Simulation summary

Formula; Symmetry; System; lab value; Method; Remark; Maximum spin magnetic moment on a single atom [μB]
monoclinic Co3RbO6; C2/m, No. 12; (010) slab, 4.2 Å slab; -; HSE06 hybrid DFT; -; 2.085
HoVO4; I41/amd; (100) surface, 7.1 Å film; -; TASK; -; 3.875
tetragonal WFeO4Cl; P4/nmm, No. 129; 2D sheet, 2-layer; -; PBEsol+U; not the ground state; 4.332
wurtz-kesterite SnCoLi2S4; -; -; -; DFT-LDA; -; 2.243
Cr2MnZnF8; C2/m; (100) surface, 10.2 Å film; -; r2SCAN+rVV10; not the ground state; 4.372
rhombohedral KNbO3; R3m; Sc substituting for Nb, 1 in 7; -; WC; -; 0.071
orthorhombic CuBaK2N6O12; Fmmm, No. 69; -; -; r2SCAN meta-GGA; -; 0.554
MnTiVSe4; P1; -; -; r2SCAN meta-GGA; -; 4.344
Na2Li2RuO4; C2/m; -; -; r2SCAN meta-GGA; not the ground state; 1.270
tetragonal tungstia; P4/ncc, No. 130; Al_W center, on 1 of 8 sublattice sites; -; r2SCAN meta-GGA; -; 1.187
monoclinic W2AgErO8; C2/m, No. 12; -; -; r2SCAN meta-GGA; -; 2.929
triclinic RuLaBa2O6; P-1, No. 2; Y_Ba center, on 1 of 6 sublattice sites; -; r2SCAN+rVV10; "not the ground state; doubtful: differences from other cells or methods may come from unequal k-meshes, smearings or other settings"; 1.711
monoclinic Al2FeLiO6; C2/m, No. 12; -; -; WC; not the ground state; 2.332
monoclinic FeAsTe; P21/c, No. 14; (110) slab, 8.2 Å slab; -; WC; -; 2.882
tetragonal GaPt12Mn3; P4/mmm, No. 123; -; -; DFT-LDA; -; 3.614
monoclinic Pd2US4; C2/c, No. 15; -; -; DFT (PBEsol); doubtful: the moment doesn't fit the electron count, so bands are partly filled on this k-mesh; 1.846
monoclinic Ni3Pt4Mo; C2/m, No. 12; Co_Ni center (next to 4 Mo and 8 Pt), on 1 of 12 sublattice sites; -; HSEsol; -; 2.341
orthorhombic MnCu2GeS4; Pmn21, No. 31; -; ordered moment 4.3 μB (for Mn, neutron diffraction); DFT (PBEsol); -; 4.012
cubic ReRb2Br6; Fm-3m, No. 225; (111) slab, 12.1 Å slab; -; HSE06 hybrid DFT; not the ground state; 2.262
rhombohedral HgMnRb2Cl6; R-3, No. 148; (10-10) slab, 8.4 Å slab; -; DFT (PBEsol); not the ground state; 4.268
FeTi2O5; P-1; neutral Ti vacancy, 32-atom cell; -; HSE06 hybrid DFT; -; 4.100
α-gallium sesquioxide; -; Re_Ga center, on 1 of 16 sublattice sites; -; HSE06 hybrid DFT; doubtful: differences from other cells or methods may come from unequal k-meshes, smearings or other settings; 1.810
tetragonal MnCd4S5; I-4, No. 82; -; -; r2SCAN+rVV10; -; 4.359
tetragonal triiron tetraoxide (Fe3O4); I41/amd, No. 141; -; Fe3O4 (Fd-3m): ordered moment 3.7 μB (powder, for Fe, 298 K, B (octahedral) site, room temperature uncertain); HSE06 hybrid DFT; -; 4.148
rhombohedral sodium manganese trichloride (NaMnCl3); R-3, No. 148; (10-11) slab, 5.4 Å slab; -; HSE06 hybrid DFT; doubtful: the result may have an error that comes from the set-up or the analysis; 4.526
monoclinic Cr2CaSe4; P2/m, No. 10; -; -; DFT-LDA; -; 3.287
YMoO3; Pnma; (100) surface, 11.8 Å film; -; HSE12s; not the ground state; 1.945
monoclinic KCrC4H4O10; C2/m, No. 12; -; -; DFT (PBEsol); -; 2.490
Ag2Cr2TiSe6; P-31m; (10-10) surface, 16.3 Å film; -; r2SCAN meta-GGA; -; 3.065
monoclinic VZrS4; Pc, No. 7; (010) slab, 6.0 Å slab; -; r2SCAN meta-GGA; -; 1.091
MoCu2Cl6; -; 2D sheet; -; DFT (PBEsol); -; 1.509
BiMnSe2Br; -; film with its surfaces parallel to the (001) planes, t ≈ 13 Å, outermost Bi atoms replaced with Sb; -; EV93; -; 4.342